Calculated properties

Compound, Method, Volume per atom [Å^3/atom], experiment
hexagonal delafossite CuScO2, r2SCAN, 13, "volume = 12.79 Å³/atom (300 K, diffraction)"